Simulation summary

1. Sr2F5 (No. 72), (1 3 0) surface plane: r²SCAN+rVV10 γ_surf 0.65 J m⁻²
2. sulvanite-type copper tantalum sulfide: HSEsol calculated bandgap energy 2.92 eV; vs measured: optical gap 2.7 eV (at an unstated temperature, by optical absorption)
3. Pr2Zr3O8Br2 (No. 60): the study of doping limits (r²SCAN, against HSE06's band edges) n-type Fermi-level pinning position below the conduction band edge 1.13 eV, p-type doping limit relative to the valence band maximum 0.55 eV
4. Be2PN3 (No. 36): QSGW with the vertex quasiparticle band gap from QSGW including vertex corrections 7.76 eV, E_g^dir (QSGW + vertex) 7.90 eV
5. lithium triniobate (No. 14), Cr_Nb: the study of a defect (r²SCAN, along one configuration coordinate) full width at half height of the defect luminescence band at 300 K 0.70 eV, Huang–Rhys parameter S of the defect center 21.7
6. Tm5Ni2In4 (No. 55): r2SCAN (remark: 4f moments left out) net spin moment 0.00 μB/atom
7. SrCo2Ge2 (No. 139): r2SCAN ΔE_f -0.36 eV/atom
8. NaCuIn2Te4 (No. 82): DD-r²SCANH with spin-orbit coupling offset of the lowest direct gap above the band gap computed with DD-r²SCANH 0.00 eV
9. ordered FeGe0.5Si0.5 (No. 123), N_i: r2SCAN binding energy (BE) of one additional N atom -1.09 eV, excess volume of the cell with one added N atom over the pristine cell 13.3 Å3, change in total magnetic moment of the cell on adding one N atom 3.52 Bohr magnetons
10. CuGeSiAs3 (No. 8), (0 1 0) surface plane: RPBE (remark: on (010), C next to As, O to Si) activation barrier E_a for dissociating gaseous CO2 on the surface, calculated with the RPBE functional 1.002 eV, RPBE energy of the CO2 dissociation transition state relative to the gas-phase molecule and clean surface 1.00 eV, DFT-RPBE energy of side-by-side CO2 dissociation products 0.98 eV
11. Nb2S3 (No. 11), (1 0 -1) surface plane: r²SCAN+rVV10 work function 4.88 eV
12. Sc2TcAg (No. 123), (0 0 1) surface plane: r2SCAN DFT-r2SCAN adsorption energy of atomic oxygen -2.93 eV